Simulation summary

| compound | symmetry | case | measured | theory | remark | result |
|---|---|---|---|---|---|---|
| BiAuY | F-43m | - | - | r2SCAN meta-GGA | - | magnetic moment 0.00 Bohr magnetons per atom |
| Pd15MgLa16Sb32 | I-42m | - | - | r2SCAN+rVV10 | - | density 7.82 g/cc; decomposition energy (negative if stable) 12 meV atom⁻¹; E_coh 4.52 eV atom⁻¹; total density of states (TDOS) at E_F 0.62 per eV per atom |
| Fe8Mn7La8Ca8SiO48 | P1 | - | - | r2SCAN+U | - | cell volume per atom 11.2 Å³/atom |
| CdCu2GeTeSe3 | Cm | neutral copper vacancy | - | r2SCAN+rVV10 | - | M_tot(with vacancy) − M_tot(pristine) 0.00 μB |
| KLaMo2O8 | C2/c | - | - | HSE06 hybrid DFT | - | cell volume per atom 15.1 Å³/atom |
| ScKO2 (10-14) | R-3m | - | - | r2SCAN+rVV10 | - | valence band maximum below the vacuum level 4.20 eV |
| Zr3InN2 (0001) | P63/mmc | - | - | PET-MAD | - | adsorption energy of intact NH3 from a machine-learned potential, with geometries optimized by the same potential -0.90 eV |
| Ga5AgO8 | F-43m | - | - | r2SCAN meta-GGA | - | compression modulus 180 GPa |
| NiZr3B3 (021) | Cmcm | no spin | - | r2SCAN meta-GGA | - | workfunction 3.33 eV |
| SnMg7Ca24O32 | Fmmm | - | - | r2SCAN meta-GGA | - | compression modulus 122 GPa |
| TiNiIr | P63/mmc | - | - | r2SCAN meta-GGA | - | lowest formation energy of an A_B + B_A antisite defect pair 1.03 eV |
| PtCa16Si7O32 | Cm | - | - | r2SCAN meta-GGA | - | max. atomic moment 0.56 μB; μ_0M 0.03 T |
| HfCuGe2 | P4/nmm | - | - | r2SCAN meta-GGA | - | cell volume per atom 16.1 Å³/atom |
| 2H delafossite CoCuO2 (10-10) | - | no spin | - | r2SCAN+U+rVV10 | - | valence band maximum below the vacuum level 5.11 eV |
| Al4NiZnO8 | F-43m | - | - | r2SCAN+U | - | E_f -2.86 eV atom⁻¹ |
| Mo2Y5O12 | C2/m | - | - | r2SCAN meta-GGA | the magnetic order is undecided | max. atomic moment 0.20 μB; μ_0M 0.05 T; FM stabilisation energy against the most favourable competing order 0.0 meV per magnetic atom |
| PdAs2O6 | P-31m | - | - | DFT (PBEsol) | - | compression modulus 163 GPa |
| Zn11Ba (301) | I41/amd | - | - | r2SCAN meta-GGA | - | surface energy per unit area 1.06 J m-2 |
| Pd3Sr4Ge | Pmm2 | - | - | r2SCAN meta-GGA | - | elastic shear modulus 15 GPa; modulus of elasticity in tension 39 GPa |
| La2O4 (010) | C2/m | - | - | r2SCAN meta-GGA | with the H2O split | energy of adsorption of H2O -1.71 eV |
| GaTcSi | I4/mmm | - | - | r2SCAN meta-GGA | - | E_f -0.40 eV atom⁻¹ |
| GaPtV6 | Pm-3 | - | - | r2SCAN+rVV10 | the magnetic order is undecided | max. atomic moment 0.50 μB; μ_0M 0.00 T; abs(P(E_F)) 0.00 %; FM stabilisation energy against the most favourable competing order -2 meV per magnetic atom |
| AlCdAsSe | R3m | - | - | DD-RSH-CAM with spin-orbit coupling | - | theoretical difference between the lowest direct and fundamental band gaps (E_dir − E_g) in DD-RSH-CAM 0.00 eV |
| Ta2Cd2O7 (111) | C2/m | - | - | r2SCAN meta-GGA | - | surface energy per unit area 0.87 J m-2 |
| BaBe2N2 | I4/mcm | - | - | HSE06 hybrid DFT | - | theoretical band gap 2.32 eV |
| AuRuTe4 | P2/m | - | - | r2SCAN meta-GGA | - | lowest formation energy of an A_B + B_A antisite defect pair 1.59 eV |
| rhombohedral SnTe | - | - | SnTe (Fm-3m): shear modulus 20.8 GPa (isotropic average of measured elastic constants), Young's modulus 51.2 GPa (ultrasonic pulse echo) | r2SCAN meta-GGA | - | elastic shear modulus 20 GPa; modulus of elasticity in tension 50 GPa |
| GaNi6Ta (112) | P4/mmm | no spin | - | DFT (PBEsol) | - | workfunction 5.07 eV |
| AlPt4Ni3 (114) | I4/mmm | - | - | r2SCAN meta-GGA | - | surface energy per unit area 1.75 J m-2 |
| Bi3CdZr5 | P63/mcm | - | - | r2SCAN meta-GGA | - | E_f -0.44 eV atom⁻¹ |
| Ca2Mg(BO3)2 | C2/m | (001) surface | - | r2SCAN meta-GGA | - | surface energy per unit area 0.73 J m-2 |
| Ba2Sc2O5 | Pbam | interstitial F | - | r2SCAN meta-GGA | - | relaxation volume Ω_rel of an interstitial fluorine atom 6.8 Å3; F-induced change in net cell magnetic moment (one atom added) 1 μB |